* ordered Si₀.₅Ge₀.₃₇₅Sn₀.₁₂₅ (P3m1): HSE06 volume 23 Å3/atom
* ordered GaSe₀.₅S₀.₅ (P3m1), uniaxial strain ε = +1.5% along [11̄00]: r2SCAN+D4 volume 23 Å3/atom
* CaPtAs2O8 (C2/m): optB86b-vdW volume 13 Å3/atom
* ZrZnNi4 (F-43m), at 2.5 GPa: PET-OMat-S (machine-learned potential) volume 13 Å3/atom
* D03 Cu₃Al, (111)-plane biaxial strain: +1%: PET-OMat-S (machine-learned potential) volume 13 Å3/atom
* Sc₃HfZr₂P₆ (C2/m): r²SCAN volume 18 Å3/atom
* LuCu₄In (F4̄3m), (001)-plane biaxial strain: +1.2%: PBEsol volume 15 Å3/atom
* NaO (P42/mnm): WC volume 15 Å3/atom [experimental value: NaO (P-62m): volume = 12.48 Å³/atom (diffraction)]
* AgAu3Br3I (Cm): HSE06 volume 39 Å3/atom
* Au₂AgZn (P4/mmm), at 16 gigapascals: r2SCAN+SOC volume 15 Å3/atom
* Nb2Fe3Sn2 (R3m): HSE06 volume 15 Å3/atom
* InCdBiCl₆ (P312): PET-OMAD-S (machine-learned potential) volume 31 Å3/atom
* WZnAl₂ (I4̄m2), at 10 gigapascals: r²SCAN volume 14 Å3/atom
* PbSbO2I (I4mm): revTPSS volume 21 Å3/atom
* InAl₃PSb₃ (R3m), uniaxial strain ε = -2% along [112̄0]: PET-OMAD-S+D3(BJ) (machine-learned potential) volume 27 Å3/atom
* Sc3In3GaN7 (R3m), +0.5% biaxial strain in the (0001) plane: r²SCAN volume 12 Å3/atom
* CdPbF₆ (R3̄): r²SCAN (remark: doubtful: two programs disagree under PBEsol) volume 16 Å3/atom
* Hf₂V₃Pt (R3̄m): mBEEF volume 16 Å3/atom
* In₃Al₂N₄As (R3m): PET-OMat-S (machine-learned potential) volume 16 Å3/atom
* Ru₂Pt (P6₃/mmc): r2SCAN+SOC volume 14 Å3/atom
* Mg₂SnO₄ (Cmc2₁), at 5 gigapascals: MACE-MPA-0 (machine-learned potential) volume 11 Å3/atom
* ScGa₄AlN₆ (P3m1): r²SCAN volume 12 Å3/atom
* Nb2C (P-3m1): MS-B86bl volume 14 Å3/atom
* TlGa₃Te₄S₄ (P1): HSE06 volume 29 Å3/atom
* CuTi₂Sb₃ (P4̄m2): r2SCAN+SOC volume 20 Å3/atom [experimental value: volume = 22.18 Å³/atom (diffraction)]
* zinc-blende ZnS (F-43m): HISS volume 20 Å3/atom [experimental value: volume = 20.51 Å³/atom (diffraction)]
* CsKAg₂ZrS₄ (P2): r2SCAN+D3(BJ)-ATM volume 28 Å3/atom
* Sr₂CdAsSb (Cmc2₁), (010)-plane biaxial strain: +1%: HSE06 volume 32 Å3/atom
* HfTaTi₂N₂ (Pm): PET-MAD-S 1.6 (machine-learned potential) volume 13 Å3/atom
* In₃GaP₃As (Amm2): LDA volume 24 Å3/atom
* In₃Ga₄P₄As₃ (R3m): LDA volume 23 Å3/atom
* antiperovskite Ca₃SnO, (110)-plane biaxial strain: +2.25%: HSE06 volume 23 Å3/atom [experimental value: unstrained Ca3SnO (Pm-3m): volume = 22.59 Å³/atom (diffraction)]